Simulation summary

As2CuGa3Se2 [No. 115]; rev-vdW-DF2 (remark: without LO-TO splitting); highest-frequency Γ mode without LO–TO splitting 265 cm⁻¹
ScPtPd2 [P4/mmm], at 15 GPa; rev-vdW-DF2 (remark: without LO-TO splitting); highest-frequency Γ mode without LO–TO splitting 259 cm⁻¹
ordered Ge0.5Si0.5O2 [No. 109], +1% strain applied along the [110] axis; PBEsol (remark: without LO-TO splitting); highest-frequency Γ mode without LO–TO splitting 873 cm⁻¹
AgCs5I4 [No. 139]; PBEsol (remark: without LO-TO splitting); highest-frequency Γ mode without LO–TO splitting 71 cm⁻¹
AsB5N4 [No. 82]; PET-MAD-S 1.6+D3(BJ) (machine-learned potential) (remark: without LO-TO splitting); highest-frequency Γ mode without LO–TO splitting 1055 cm⁻¹
CdPb2S3 [No. 71]; PBEsol (remark: without LO-TO splitting); highest-frequency Γ mode without LO–TO splitting 235 cm⁻¹
CHf3N3Ta [No. 47]; HSE06 (remark: without LO-TO splitting); highest-frequency Γ mode without LO–TO splitting 635 cm⁻¹
Ga2GeO5 [No. 63]; PBEsol (remark: without LO-TO splitting); highest-frequency Γ mode without LO–TO splitting 831 cm⁻¹
rhombohedral Bi2Te3 [R-3m], +1.5% uniaxial strain along [11-20]; GFN1-xTB (tight binding) (remark: without LO-TO splitting); highest-frequency Γ mode without LO–TO splitting 174 cm⁻¹; vs observed: unstrained Bi2Te3 (R-3m): highest zone-centre phonon = 134 cm⁻¹ (single crystal, 298 K, A1g Raman mode, bulk, Raman spectroscopy)
BaNa4Sb2 [No. 166], in the unit cell of Na4BaAs2; r²SCAN (remark: without LO-TO splitting); highest-frequency Γ mode without LO–TO splitting 252 cm⁻¹
F5Fr2Zn [No. 123], uniaxial strain ∥ [110]: +2%, transverse dimensions constant; HSE06 (remark: without LO-TO splitting); highest-frequency Γ mode without LO–TO splitting 469 cm⁻¹
C4MoW4 [No. 87], in the unit cell of Ta4MoC4; HSE06 (remark: without LO-TO splitting); highest-frequency Γ mode without LO–TO splitting 719 cm⁻¹
C2NbTiW2 [No. 6]; MACE-MPA-0 (machine-learned potential) (remark: without LO-TO splitting); highest-frequency Γ mode without LO–TO splitting 588 cm⁻¹
C2Sc3 [No. 164], pressurized to 10 GPa; HSE06 (remark: without LO-TO splitting); highest-frequency Γ mode without LO–TO splitting 609 cm⁻¹
O3TiZn [No. 36], uniaxial strain ∥ [010]: +3%, transverse dimensions constant; PBEsol (remark: without LO-TO splitting); highest-frequency Γ mode without LO–TO splitting 749 cm⁻¹
Co2P2Rb [No. 139]; r²SCAN (remark: without LO-TO splitting); highest-frequency Γ mode without LO–TO splitting 397 cm⁻¹
AlAs2Ga2N [No. 119], pressurized to 2.5 GPa; PET-OMat-S (machine-learned potential) (remark: without LO-TO splitting); highest-frequency Γ mode without LO–TO splitting 460 cm⁻¹
Mn3Sn2Ti6Tl [No. 65]; HSE06 (remark: without LO-TO splitting); highest-frequency Γ mode without LO–TO splitting 312 cm⁻¹
GeMgSe4Zn [No. 82], in the unit cell of ZnCdGeSe4; r²SCAN (remark: without LO-TO splitting); highest-frequency Γ mode without LO–TO splitting 280 cm⁻¹
Br5FrK4 [No. 71], +3.6% strain applied along the [010] axis; PBEsol (remark: without LO-TO splitting); highest-frequency Γ mode without LO–TO splitting 140 cm⁻¹
CsGe2KPd [No. 187], (10-10)-plane biaxial strain: +2%; HSE06 (remark: without LO-TO splitting); highest-frequency Γ mode without LO–TO splitting 371 cm⁻¹
NOSe2 [No. 2], pressurized to 2 GPa; PET-OMat-S+D3(BJ) (machine-learned potential) (remark: without LO-TO splitting); highest-frequency Γ mode without LO–TO splitting 767 cm⁻¹
Ga5N4Sb [No. 160]; r²SCAN (remark: without LO-TO splitting); highest-frequency Γ mode without LO–TO splitting 715 cm⁻¹
AsCaHMg [No. 129]; LDA+SOC (remark: without LO-TO splitting); highest-frequency Γ mode without LO–TO splitting 916 cm⁻¹
MnP-type NiSi [Pnma], -2% uniaxial strain along [100]; SevenNet-l3i5 (machine-learned potential) (remark: without LO-TO splitting); highest-frequency Γ mode without LO–TO splitting 360 cm⁻¹; vs observed: NiSi (Pnma): highest zone-centre phonon = 398 cm⁻¹ (film, Raman scattering at room temperature)
NbRh2Pd [P4/mmm]; PET-OMAD-S (machine-learned potential) (remark: without LO-TO splitting); highest-frequency Γ mode without LO–TO splitting 214 cm⁻¹
ordered Sr0.2Ca0.8O [No. 12]; rigid-ion Morse (force field) (remark: without LO-TO splitting); highest-frequency Γ mode without LO–TO splitting 531 cm⁻¹
CSi7 [No. 121], pressurized to 5 GPa; PBEsol (remark: without LO-TO splitting); highest-frequency Γ mode without LO–TO splitting 740 cm⁻¹
Cl4LiSc [No. 10]; r²SCAN+D3(BJ) (remark: without LO-TO splitting); highest-frequency Γ mode without LO–TO splitting 381 cm⁻¹
BaSc2Zn2 [No. 65]; PBEsol (remark: without LO-TO splitting); highest-frequency Γ mode without LO–TO splitting 227 cm⁻¹
Al4In2P3Sb3 [No. 156], (11-20)-plane biaxial strain: -2%; PBEsol (remark: without LO-TO splitting); highest-frequency Γ mode without LO–TO splitting 444 cm⁻¹
AlBa2Ge [No. 160]; HISS (remark: without LO-TO splitting); highest-frequency Γ mode without LO–TO splitting 309 cm⁻¹